Computed values

Crystal  Symmetry  System  Functional  Remark  Result  lab value
β-Co  -  -  AM05  -  atomic volume 10.3 Å^3/atom  volume 11.13 Å³/atom (291 K, diffraction)
NiCo2RuSi8  #123  at p = 8 GPa  DFT-PBE  -  DOS within ~0.4 eV of E_F 0.337 states/eV per atom  -
wurtzite AlSb  P63mc  -2.25% biaxial strain in the (10-10) plane  DFT (LDA)  -  minimum optical phonon frequency ω_min at the Γ point (imaginary modes negative) 41.61 cm-1  -
Ti3Zr4N7  #12  (001)-plane biaxial strain: +1%  DFT-PBEsol  -  atomic volume 10.9 Å^3/atom  -
PtMnAs  #189  ISPIN = 1  DFT-PBE  -  atomic volume 14.9 Å^3/atom  -
Cu6PtRh  #187  (10-10)-plane biaxial strain: -1%  DFT-PBEsol  -  DOS within ~0.2 eV of E_F 0.569 states/eV per atom  -
Ru4CSi3  #146  -  rSCAN  -  E_f -0.20 eV per atom  -
SnGeO2  Cm  -  rev-vdW-DF2  -  atomic volume 16.6 Å^3/atom  -
PbFCl-type BaFI  -  uniaxial strain ε = -1.5% along [110]  DFT-PBEsol  doubtful: it relaxed to a cell whose proportions differ from the given one's by over 8%  average electron effective mass 0.46 m0  -
AlGa2In3P6  #8  uniaxial strain ε = +1% along [100]  DFT-r2SCAN  -  a 13.50 Å; b 4.011 Å; unit-cell edge length c 11.34 Å; volumetric mass density 4.176 g/cm³; mean nearest-neighbour distance 2.415 Å; d_min(Ga–first shell) 2.364 Å  -
Pb2ZrTiO6  P4/mmm  -  MACE-MPA-0 (machine-learned potential)  without LO-TO splitting  highest optical phonon frequency at Γ 716 cm-1  -
NbLuSe4  #187  (0001)-plane biaxial strain: -1%  PBE+D3(BJ)  -  calculated band gap 0.00 eV  -
SnCu3Ni3Li  #38  -  DFT-r2SCAN  -  atomic volume 12.3 Å^3/atom  -
double perovskite NiSr2TeO6  #12  -  DFT-PBEsol  -  atomic volume 12.2 Å^3/atom  volume 12.33 Å³/atom (diffraction)
Sn4S3Se4Te  P3m1  -  rev-vdW-DF2  -  E_f -0.17 eV per atom  -
rock-salt VN  Fm-3m  -  DFT-PBE  -  DOS within ~0.2 eV of E_F 0.872 states/eV per atom; average Fermi velocity 4.250 10⁵ m/s; shear modulus (VRH average) 156.8 GPa; Hill Young's modulus E_H 403.4 GPa; elastic tensor component C11 609.0 GPa; elastic tensor component C12 166.4 GPa  shear modulus 159 GPa (isotropic average), Young's modulus 357 GPa (NaCl type); VN (cubic, Fm-3m): C11 537 GPa (epitaxial single-crystal film on MgO(001), 2.6 um thick, SAW velocity directional variation), C12 142 GPa (epitaxial single-crystal film on MgO(001), 2.6 um thick, SAW velocity directional variation)